Within MACE-MPA-0 (machine-learned potential), tetragonal SrAg3Ga4 intermetallic (P4/mmm) (remark: doubtful: it relaxed to a cell whose proportions differ from the given one's by over 8%) is found to have an atomic volume of 21.9 Å3/atom.

Within HSE06, Rb2Cd2SSe2 (C2/m) is found to have a separation of the closest pair of atoms of 2.485 Å.

A neutral B interstitial in Zr6N2O (Pnnm) (36-atom cell, from the pure elements) was studied in PBEsol, where its ΔEf equals -0.62 eV.

Within HSE06, cubic Cs2PoI6 (Fm-3m) is found to have an atomic volume of 49.1 Å3/atom. Measurements on it find a volume of 45.52 Å³/atom (diffraction).

orthorhombic Ta3W2C5 (tantalum tungsten carbide) (Immm) was studied in r²SCAN, where its atomic volume equals 10.8 Å3/atom.

monoclinic Y4C2Te (P21/m) was studied in r2SCAN+D3(BJ), where its average DOS within approximately ±0.4 eV of the Fermi level equals 0.463 states/eV per atom.

The (010) surface of Ag2SnTiS4 (Pmn21) (13.1 Å film) was studied in PET-OMat-S (machine-learned potential), where its surface energy per unit area equals 0.12 J/m^2.

Within TM, tin replacing rhodium (SnRh) in cubic Nb3Rh intermetallic (Pm-3n) (substituted fraction x = 1/8) (remark: doubtful: it includes the strain energy of another functional's geometry) is found to have an energy of substitution of 0.22 eV.

Sb substituting for S (site 2 of 3) in a sheet of Sn2S3Te (1 in 18) was studied in PBEsol, where its energy of substitution equals 1.29 eV.

Within PBEsol, magnesium replacing nickel (MgNi) in tetragonal calcium nickel nitride (P42/mmc) (substituted fraction x = 1/8) is found to have an average DOS within approximately ±0.4 eV of the Fermi level of 0.503 states/eV per atom, an electron spin polarization in an energy window around EF of -11.42 % and a largest on-site spin moment of 0.412 μB.

A (110) slab of monoclinic Sc3In2Te6 (scandium indium telluride) (C2/m) (film thickness 5.9 Å) was studied in r²SCAN, where its average nearest-neighbor distance equals 2.863 Å, its slab thickness between the outermost nuclei equals 5.216 Å and its separation of the closest pair of atoms equals 2.798 Å.

A (11-20) slab of rhombohedral SnGe4S2Se3 (R3m) (film thickness 5.9 Å) was studied in PBEsol, where its average nearest-neighbor distance equals 2.446 Å, its slab thickness between the outermost nuclei equals 3.977 Å and its separation of the closest pair of atoms equals 2.213 Å.

A (100) slab of β-tungsten monoboride (Cmcm) (film thickness 7.9 Å) was studied in HSE06, where its theoretical electronic band gap equals 0.00 eV. Experiment gives bulk WB (Cmcm) a band gap of 0 eV (a metal, no gap).

Within PET-OMAD-S (machine-learned potential), Pt substituting for Nb in C15 NbCr2 (Fd-3m) (1 in 8) is found to have an energy of substitution of -0.37 eV.

A (001) slab of pyrite-type SnN2 (film thickness 5.1 Å) was studied in HSE12s, where its theoretical electronic band gap equals 1.18 eV.

Mercury replacing cadmium (HgCd) (site 1 of 3) in trigonal Cd3Zn3Se2Te4 (P3m1) (substituted fraction x = 1/12) was studied in r²SCAN, where its a equals 4.364 Å, its unit-cell edge length c equals 21.69 Å, its average distance from the dopant site to its 4 nearest neighbors equals 2.759 Å and its relative change in mean atomic volume equals 0.065 %.

Within r²SCAN, the (10-10) surface of CrRh2 (P-62m) (12.2 Å film) (remark: doubtful) is found to have an average DOS within approximately ±0.2 eV of the Fermi level of 1.040 states/eV per atom, an electron spin polarization in an energy window around EF of 50.14 % and a largest on-site spin moment of 3.450 μB.

monoclinic RbK4F5 (rubidium potassium fluoride) (C2/m) was studied in SevenNet-l3i5 (machine-learned potential), where its E_form equals -2.76 eV per atom.

Within HSE06, Pb substituting for Al in Hf3AlN (Cmcm) (1 in 6) is found to have an average DOS within approximately ±0.4 eV of the Fermi level of 0.365 states/eV per atom.

orthorhombic Ta5Rh intermetallic (Cmmm) was studied in PET-MAD-S 1.6 (machine-learned potential), where its bulk modulus K equals 171 GPa.

Within PBEsol, Fe2CoPtNi2 (P4mm) is found to have a lowest ω_opt(Γ) (< 0 if imaginary) of 79.20 cm⁻¹.

Within r2SCAN+D3(BJ)-ATM, a neutral selenium vacancy (VSe) (site 2 of 2) in triclinic Hf2S2SeTe (P1) (24 atoms per supercell, pure elements as reference) is found to have a ΔEf of 4.07 eV.

Within r2SCAN+rVV10+SOC, niobium replacing tantalum (NbTa) in rhombohedral Zr3TaS8 (zirconium tantalum sulfide) (R-3m) (substituted fraction x = 1/4) is found to have an average DOS within approximately ±0.4 eV of the Fermi level of 0.323 states/eV per atom.

Within r²SCAN, monoclinic CsAgS3 (cesium silver sulfide) (C2/c) is found to have an E_form of -0.56 eV per atom.